{"compound": "SrLaRu2Pb2", "space_group": "P4mm", "method": "DFT-HSE06", "volume per atom [Å3/atom]": 26.5}
{"compound": "Hf1 Pt2 Se8 V1", "space_group": "#10", "system": "no spin", "method": "r2SCAN+D3(BJ)-ATM", "volume per atom [Å3/atom]": 22.6}
{"compound": "Cu3 S4 Sb1", "space_group": "#215", "method": "DFT-PBEsol", "remark": "doubtful", "volume per atom [Å3/atom]": 19.2, "measured": "Cu3 S4 Sb1 (I-42m): volume 19.55 Å³/atom (diffraction)"}
{"compound": "Pb1 Si4", "space_group": "#44", "method": "DFT-r2SCAN", "volume per atom [Å3/atom]": 23.4}
{"compound": "Al3 In1 N3 Sb1", "space_group": "#8", "method": "WC", "volume per atom [Å3/atom]": 15.8}
{"compound": "ordered K2CuAs0.5Sb0.5", "space_group": "#38", "system": "-3% uniaxial strain along [100]", "method": "PET-OMAD-S (machine-learned potential)", "volume per atom [Å3/atom]": 28.9}
{"compound": "Cu2 In2 O5 Se2 Sr3", "space_group": "#139", "method": "SevenNet-l3i5 (machine-learned potential)", "volume per atom [Å3/atom]": 17.3}
{"compound": "ordered Rb1.5KLi0.5Sb", "space_group": "#166", "method": "r2SCAN+SOC", "volume per atom [Å3/atom]": 39.8}
{"compound": "Li8 O8 Sn1 Zr1", "space_group": "#38", "method": "MACE-MPA-0 (machine-learned potential)", "volume per atom [Å3/atom]": 11.1}
{"compound": "Al1 K1 Te2", "space_group": "#66", "method": "SevenNet-l3i5+D3(BJ) (machine-learned potential)", "volume per atom [Å3/atom]": 34.5}
{"compound": "brookite TiO2", "space_group": "#61", "system": "+1.5% uniaxial strain along [100]", "method": "rigid-ion Morse (force field)", "volume per atom [Å3/atom]": 10.9, "measured": "unstrained TiO2 (Pbca): volume 10.72 Å³/atom (diffraction)"}
{"compound": "Al1 Li1 Se2", "space_group": "#122", "system": "-1.6% uniaxial strain along [100]", "method": "PET-OMAD-S (machine-learned potential)", "volume per atom [Å3/atom]": 22.8}
{"compound": "Ir2 Mg2 Nb1 Ti1 Zn2", "space_group": "#115", "method": "DFT-PBEsol", "volume per atom [Å3/atom]": 15.2}
{"compound": "Ag8 Cu1 In3", "space_group": "#156", "method": "HISS", "volume per atom [Å3/atom]": 19.0}
{"compound": "Co1 Ta5 V4", "space_group": "#123", "method": "PET-OMat-S (machine-learned potential)", "volume per atom [Å3/atom]": 15.5}
{"compound": "Al3 As1 B1 Sb3", "space_group": "#156", "method": "PET-OMat-S (machine-learned potential)", "volume per atom [Å3/atom]": 26.2}
{"compound": "Mo1 Se1 Te1", "space_group": "#164", "method": "r2SCAN+D3(BJ)", "volume per atom [Å3/atom]": 22.8}
{"compound": "Ba1 Hf1 Se3", "space_group": "#38", "method": "DFT-HSE06", "volume per atom [Å3/atom]": 28.2}
{"compound": "Ta2TiNb12", "space_group": "I4/m", "system": "-0.75% uniaxial strain along [001]", "method": "DFT-PBEsol", "volume per atom [Å3/atom]": 17.4}
{"compound": "ordered MgS0.25Se0.75", "space_group": "#25", "method": "DFT-PBEsol", "volume per atom [Å3/atom]": 25.2}
{"compound": "C10H4F2O2S", "space_group": "#62", "system": "at 1.5 GPa", "method": "HSE06+D3", "volume per atom [Å3/atom]": 10.4, "measured": "C10H4F2O2S (Pnma) at ambient pressure: volume 11.22 Å³/atom (120 K, diffraction)"}
{"compound": "Cu1 Ta2 W5", "space_group": "#6", "method": "MACE-MPA-0 (machine-learned potential)", "volume per atom [Å3/atom]": 16.1}
{"compound": "Co2 Li1 Zr2", "space_group": "#71", "method": "DFT-PBEsol", "volume per atom [Å3/atom]": 15.2}
{"compound": "As1 P1 Ta1", "space_group": "#13", "system": "-0.8% uniaxial strain along [010]", "method": "r2SCAN-L", "volume per atom [Å3/atom]": 17.1}